Task: estimate the r2SCAN+rVV10 result for orthorhombic BrN2Nd3Se (Pnma).
Answer: average volume per atom 24.3 Å^3/atom

Task: estimate the DFT (r2SCAN) result for inverse perovskite La3NSn.
Answer: average volume per atom 26.7 Å^3/atom

Task: estimate the DFT-PBE result for cubic Au2BiTh (Fm-3m).
Answer: average volume per atom 24.6 Å^3/atom

Task: estimate the DFT (r2SCAN) result for monoclinic CsH3Li2O3 (P2_1/m).
Answer: average volume per atom 11.3 Å^3/atom

Q: What does DFT (r2SCAN) give for orthorhombic FeNbP (Pnma)?
A: The average volume per atom is 12.6 Å^3/atom.

Q: What does DFT (r2SCAN) give for cubic Ba2PdTl (Fm-3m)?
A: The average volume per atom is 33.9 Å^3/atom.

Q: What does DFT (r2SCAN) give for WC-type molybdenum monocarbide?
A: The average volume per atom is 10.3 Å^3/atom.

Task: estimate the DFT (r2SCAN) result for rhombohedral Ge3O14SiY4 (R-3m).
Answer: average volume per atom 10.8 Å^3/atom

Q: What does DFT (r2SCAN) give for orthorhombic Ca2N3P (Cmce)?
A: The average volume per atom is 12.5 Å^3/atom.

Q: What does DFT (r2SCAN) give for hexagonal CsPb5Pd3 (P6/mmm)?
A: The average volume per atom is 30.3 Å^3/atom.

Task: estimate the r2SCAN+rVV10 result for K2Te2S (Cc).
Answer: average volume per atom 33.0 Å^3/atom

Task: estimate the DFT (r2SCAN) result for CrVO5 (Cm).
Answer: average volume per atom 12.9 Å^3/atom

Q: What does DFT (r2SCAN) give for dry ice (carbon dioxide)?
A: The average volume per atom is 14.5 Å^3/atom.
Experimentally, it has a volume of 14.82 Å³/atom (150 K, diffraction).

Q: What does DFT (r2SCAN) give for tetragonal As2Ba2HgRu2 (I4/mmm)?
A: The average volume per atom is 25.5 Å^3/atom.

Q: What does DFT (r2SCAN) give for trigonal BaIrKSr (P3m1)?
A: The average volume per atom is 48.1 Å^3/atom.

Q: What does DFT (r2SCAN) give for tetragonal Bi2Mn (I4/mcm)?
A: The average volume per atom is 25.2 Å^3/atom.

Q: What does DFT (r2SCAN) give for orthorhombic Ge4Mo3Si2 (Pmmn)?
A: The average volume per atom is 15.3 Å^3/atom.

Q: What does r2SCAN+rVV10 give for sulvanite-type Cu3TaS4 (P-43m)?
A: The average volume per atom is 20.2 Å^3/atom.

Task: estimate the DFT (r2SCAN) result for monoclinic As2MoNbS4 (P2/m).
Answer: average volume per atom 20.8 Å^3/atom

Task: estimate the r2SCAN+rVV10 result for orthorhombic Cu3Na3SSe2 (Cmcm).
Answer: average volume per atom 18.8 Å^3/atom

Q: What does DFT (r2SCAN) give for RbBF4 (P42/nmc)?
A: The average volume per atom is 15.7 Å^3/atom.
Experimentally, RbBF4 (Pnma) has a volume of 15.61 Å³/atom (diffraction).

Q: What does r2SCAN+rVV10 give for CsCl-type InRh (Pm-3m)?
A: The average volume per atom is 16.2 Å^3/atom.
Measurements on it find a volume of 16.32 Å³/atom (diffraction).

Q: What does r2SCAN+rVV10 give for Ba2PdO2Cl2 (I4/mmm)?
A: The average volume per atom is 20.4 Å^3/atom.

Q: What does DFT (r2SCAN) give for TbNi2P2 (I4/mmm)?
A: The average volume per atom is 13.9 Å^3/atom.
Measurements on it find a volume of 14.01 Å³/atom (diffraction).